First-principles data

With GGA-PBEsol, we obtain for K2SeS2 [Cmc21] a longitudinal acoustic velocity (polycrystalline average) of 3.662 km/s, an aggregate shear-wave velocity V<sub>S</sub> of 2.145 km/s and a θ<sub>D</sub> from elastic constants of 237.4 K.
With MACE-MPA-0 (machine-learned potential), we obtain for Ge<sub>5</sub>C<sub>3</sub> [P-43m, No. 215] a longitudinal acoustic velocity (polycrystalline average) of 6.739 km/s, an aggregate shear-wave velocity V<sub>S</sub> of 3.253 km/s and a θ<sub>D</sub> from elastic constants of 445.5 K.
Calculations on In<sub>2</sub>GaBAlSb<sub>5</sub> [C2, No. 5] with PET-OMat-S (machine-learned potential) yield a longitudinal acoustic velocity (polycrystalline average) of 3.907 km/s, an aggregate shear-wave velocity V<sub>S</sub> of 2.172 km/s and a θ<sub>D</sub> from elastic constants of 232.4 K.
With MACE-MPA-0 (machine-learned potential), we obtain for Fe<sub>2</sub>RhCo [Fm-3m, No. 225] a longitudinal acoustic velocity (polycrystalline average) of 6.086 km/s, an aggregate shear-wave velocity V<sub>S</sub> of 3.102 km/s and a θ<sub>D</sub> from elastic constants of 443.1 K.
Calculations on zinc-blende GaP [F-43m] with PET-MAD-S 1.6+D3(BJ) (machine-learned potential) yield a longitudinal acoustic velocity (polycrystalline average) of 5.947 km/s, an aggregate shear-wave velocity V<sub>S</sub> of 3.468 km/s and a θ<sub>D</sub> from elastic constants of 422.4 K. In the lab, it shows a longitudinal speed of sound of 6.32 km/s (298 K), a transverse speed of sound of 3.75 km/s and a Debye temperature of 446 K (300 K).
Calculations on zincblende CdSe [F-43m, No. 216] with PBE+D3(BJ) yield a longitudinal acoustic velocity (polycrystalline average) of 3.516 km/s, an aggregate shear-wave velocity V<sub>S</sub> of 1.598 km/s and a θ<sub>D</sub> from elastic constants of 174.6 K. When CdSe (P63mc) is measured, the longitudinal speed of sound is 3.86 km/s (300 K), the transverse speed of sound is 1.54 km/s (single crystal, 300 K, piezoelectrically active shear mode) and the Debye temperature is 181 K.
Calculations on Ga<sub>4</sub>Al<sub>2</sub>As<sub>3</sub>NP<sub>2</sub> [C2, No. 5] with PET-OMAD-S (machine-learned potential) yield a longitudinal acoustic velocity (polycrystalline average) of 5.585 km/s, an aggregate shear-wave velocity V<sub>S</sub> of 3.129 km/s and a θ<sub>D</sub> from elastic constants of 386.0 K.
With PET-OMAD-S (machine-learned potential), we obtain for InAlGaN<sub>3</sub> [Cm, No. 8] a longitudinal acoustic velocity (polycrystalline average) of 6.945 km/s, an aggregate shear-wave velocity V<sub>S</sub> of 3.795 km/s and a θ<sub>D</sub> from elastic constants of 545.7 K.
Calculations on In4Sb2AsP [P-42m] with PET-OMAD-S (machine-learned potential) yield a longitudinal acoustic velocity (polycrystalline average) of 3.752 km/s, an aggregate shear-wave velocity V<sub>S</sub> of 1.991 km/s and a θ<sub>D</sub> from elastic constants of 212.0 K.
With MACE-MPA-0 (machine-learned potential), we obtain for In<sub>2</sub>Ga<sub>2</sub>PSb<sub>3</sub> [Amm2, No. 38] a longitudinal acoustic velocity (polycrystalline average) of 3.809 km/s, an aggregate shear-wave velocity V<sub>S</sub> of 2.009 km/s and a θ<sub>D</sub> from elastic constants of 214.2 K.
Calculations on antiperovskite Ca<sub>3</sub>SnO [Pm-3m, No. 221] with MACE-MPA-0 (machine-learned potential) yield a longitudinal acoustic velocity (polycrystalline average) of 5.723 km/s, an aggregate shear-wave velocity V<sub>S</sub> of 3.480 km/s and a θ<sub>D</sub> from elastic constants of 401.9 K.
With GGA-PBEsol, we obtain for Nb<sub>6</sub>AlIr [Pm-3, No. 200] a longitudinal acoustic velocity (polycrystalline average) of 5.874 km/s, an aggregate shear-wave velocity V<sub>S</sub> of 3.150 km/s and a θ<sub>D</sub> from elastic constants of 408.9 K.
With GGA-PBE, we obtain for Sc3Cu2Ru [P-3m1] a longitudinal acoustic velocity (polycrystalline average) of 5.263 km/s, an aggregate shear-wave velocity V<sub>S</sub> of 2.730 km/s and a θ<sub>D</sub> from elastic constants of 353.4 K.
Calculations on In<sub>2</sub>Ga<sub>2</sub>PSb<sub>2</sub>As [P1, No. 1] with PET-MAD-S 1.6+D3(BJ) (machine-learned potential) yield a longitudinal acoustic velocity (polycrystalline average) of 4.185 km/s, an aggregate shear-wave velocity V<sub>S</sub> of 2.344 km/s and a θ<sub>D</sub> from elastic constants of 258.3 K.
With PET-OMAD-S (machine-learned potential), we obtain for Li<sub>3</sub>NbS<sub>4</sub> [P-43m, No. 215] a longitudinal acoustic velocity (polycrystalline average) of 3.182 km/s, an aggregate shear-wave velocity V<sub>S</sub> of 1.788 km/s and a θ<sub>D</sub> from elastic constants of 196.6 K.
Calculations on Ga<sub>6</sub>P<sub>3</sub>SbAs<sub>2</sub> [Pm, No. 6] with GGA-PBEsol yield a longitudinal acoustic velocity (polycrystalline average) of 5.199 km/s, an aggregate shear-wave velocity V<sub>S</sub> of 3.028 km/s and a θ<sub>D</sub> from elastic constants of 355.8 K.
With PET-OMat-S (machine-learned potential), we obtain for Si a longitudinal acoustic velocity (polycrystalline average) of 8.528 km/s, an aggregate shear-wave velocity V<sub>S</sub> of 5.119 km/s and a θ<sub>D</sub> from elastic constants of 616.7 K. Experimentally, it has a longitudinal speed of sound of 9.04 km/s, a transverse speed of sound of 5.5 km/s and a Debye temperature of 645 K (single crystal, 280 K).
Calculations on Cr3Si-type Nb<sub>3</sub>Sb with SevenNet-0 (machine-learned potential) yield a longitudinal acoustic velocity (polycrystalline average) of 5.607 km/s, an aggregate shear-wave velocity V<sub>S</sub> of 2.831 km/s and a θ<sub>D</sub> from elastic constants of 355.8 K. In experiments on Nb3Sb (Pm-3n), the Debye temperature is 345 K (by calorimetry).
Calculations on A15 Mo3Al [Pm-3n] with EAM (force field) yield a longitudinal acoustic velocity (polycrystalline average) of 6.596 km/s, an aggregate shear-wave velocity V<sub>S</sub> of 3.558 km/s and a θ<sub>D</sub> from elastic constants of 464.8 K.
With DFT-LDA, we obtain for CsKNaAlH<sub>6</sub> [F-43m, No. 216] a longitudinal acoustic velocity (polycrystalline average) of 4.572 km/s, an aggregate shear-wave velocity V<sub>S</sub> of 2.591 km/s and a θ<sub>D</sub> from elastic constants of 363.8 K.
With GGA-PBEsol, we obtain for TaMo<sub>2</sub>N<sub>3</sub> [R32, No. 155] a longitudinal acoustic velocity (polycrystalline average) of 7.552 km/s, an aggregate shear-wave velocity V<sub>S</sub> of 4.259 km/s and a θ<sub>D</sub> from elastic constants of 651.0 K.
Calculations on GaSb with GGA-PBE (remark: doubtful: the k-mesh, or the interpolation on it, may be too coarse) yield a longitudinal acoustic velocity (polycrystalline average) of 3.683 km/s, an aggregate shear-wave velocity V<sub>S</sub> of 1.960 km/s and a θ<sub>D</sub> from elastic constants of 208.8 K. Measurements on GaSb (F-43m) find a longitudinal speed of sound of 4.3 km/s, a transverse speed of sound of 2.52 km/s and a Debye temperature of 269 K (zincblende, calorimetric, low-temperature limit).
Calculations on Al<sub>3</sub>Co [Pm-3m, No. 221] with DFT-LDA yield a longitudinal acoustic velocity (polycrystalline average) of 7.253 km/s, an aggregate shear-wave velocity V<sub>S</sub> of 3.949 km/s and a θ<sub>D</sub> from elastic constants of 557.8 K.
With GGA-PBE, we obtain for bcc Fe [Im-3m, No. 229] a longitudinal acoustic velocity (polycrystalline average) of 6.051 km/s, an aggregate shear-wave velocity V<sub>S</sub> of 3.180 km/s and a θ<sub>D</sub> from elastic constants of 471.1 K. Experiment gives it a longitudinal speed of sound of 5.85 km/s (293 K, isotropic solid), a transverse speed of sound of 3224 m/s (293 K) and a Debye temperature of 477 K (calorimetric, limit T to 0 K).
Calculations on Sn<sub>2</sub>GeSi<sub>9</sub> [P31m, No. 157] with GGA-PBEsol yield a longitudinal acoustic velocity (polycrystalline average) of 6.352 km/s, an aggregate shear-wave velocity V<sub>S</sub> of 3.662 km/s and a θ<sub>D</sub> from elastic constants of 430.0 K.
Calculations on GaAl3SbAs3 [Pm] with r²SCAN yield a longitudinal acoustic velocity (polycrystalline average) of 5.388 km/s, an aggregate shear-wave velocity V<sub>S</sub> of 3.096 km/s and a θ<sub>D</sub> from elastic constants of 352.9 K.
Calculations on B1 NaBr with PET-OMat-S (machine-learned potential) yield a longitudinal acoustic velocity (polycrystalline average) of 3.419 km/s, an aggregate shear-wave velocity V<sub>S</sub> of 1.933 km/s and a θ<sub>D</sub> from elastic constants of 212.0 K. In experiments on it, the longitudinal speed of sound is 3.28 km/s (at 298 K), the transverse speed of sound is 1.912 km/s (NaCl structure, polycrystal, derived from elastic constants and density, VRH average) and the Debye temperature is 224 K (calorimetric, from low-temperature T^3 dependence).
With GFN1-xTB (tight binding), we obtain for InGa2AsP2 [Cc] a longitudinal acoustic velocity (polycrystalline average) of 4.931 km/s, an aggregate shear-wave velocity V<sub>S</sub> of 2.659 km/s and a θ<sub>D</sub> from elastic constants of 307.9 K.
Calculations on Mg2SiGeAs4 [I-4] with GGA-PBEsol yield a longitudinal acoustic velocity (polycrystalline average) of 4.928 km/s, an aggregate shear-wave velocity V<sub>S</sub> of 2.585 km/s and a θ<sub>D</sub> from elastic constants of 298.4 K.
Calculations on AuGaAl [F-43m, No. 216] with PET-OMat-S (machine-learned potential) yield a longitudinal acoustic velocity (polycrystalline average) of 3.464 km/s, an aggregate shear-wave velocity V<sub>S</sub> of 1.274 km/s and a θ<sub>D</sub> from elastic constants of 161.3 K.
Calculations on Al<sub>2</sub>Ga<sub>4</sub>P<sub>3</sub>As<sub>3</sub> [Cm, No. 8] with GFN1-xTB (tight binding) yield a longitudinal acoustic velocity (polycrystalline average) of 5.076 km/s, an aggregate shear-wave velocity V<sub>S</sub> of 2.855 km/s and a θ<sub>D</sub> from elastic constants of 334.8 K.
Calculations on Al<sub>2</sub>InGa<sub>3</sub>P<sub>6</sub> [Cm, No. 8] with PET-MAD-S 1.6 (machine-learned potential) yield a longitudinal acoustic velocity (polycrystalline average) of 6.032 km/s, an aggregate shear-wave velocity V<sub>S</sub> of 3.447 km/s and a θ<sub>D</sub> from elastic constants of 410.9 K.